PtTiS2Se2 (P-3m1, no. 164), cell parameters taken from SnPtS2Se2 / DFT (LDA) / calculated bandgap 0.00 eV
MoW3Se6Te2 (Pmm2, no. 25), +3.6% [010]/[001] shear strain / PBE0 / calculated bandgap 1.92 eV
GaAlIn4Se3S3 (Cm, no. 8), biaxially strained by -1% in the (001) plane / HSE06@PBE / calculated bandgap 2.10 eV
MoAsF (R3m, no. 160), uniaxial [1-100] strain of +1.5% / DFT (LDA) / calculated bandgap 1.10 eV
Al3GaIn2N6 (Cm, no. 8), biaxially strained by -1.5% in the (001) plane / HSE06@PBE / calculated bandgap 2.91 eV
alpha-BeCl2 (Ibam), +4.5% uniaxial strain along [001], other dimensions held / DFT (LDA) / calculated bandgap 5.98 eV
GaInCu2O4 (P-3m1, no. 164), (0001)-plane biaxial strain: +2.4%, cell clamped out of plane / PBE0 / calculated bandgap 2.23 eV
Ti2CaSrO6 (I-42m, no. 121), (001)-plane biaxial strain: -3.6%, cell clamped out of plane / DFT-HSE06 / calculated bandgap 3.89 eV
InBPAs (R3m, no. 160) / DFT-PBE / calculated bandgap 0.00 eV
wurtzite SiGe (P63mc) / DFT (LDA) / calculated bandgap 0.33 eV [experiment: Si0.5Ge0.5 (alloy, amorphous): optical gap 1.45 eV (film, hydrogenated a-Si,Ge:H, about 50 at.% Ge, glow discharge, Tauc plot)]
FeSi-type RuSi (P213), -2.25% biaxial strain in the (001) plane / rSCAN (remark: doubtful: the gap is so narrow that the bands may be crossed or inverted) / calculated bandgap 0.10 eV [experiment: unstrained RuSi (P213): band gap 0.31 eV (activated resistivity)]
wurtzite CdTe (P63mc, no. 186) / HSE03 / calculated bandgap 1.40 eV [experiment: CdTe (P63mc): band gap 1.47 eV (film, UV-Vis absorption)]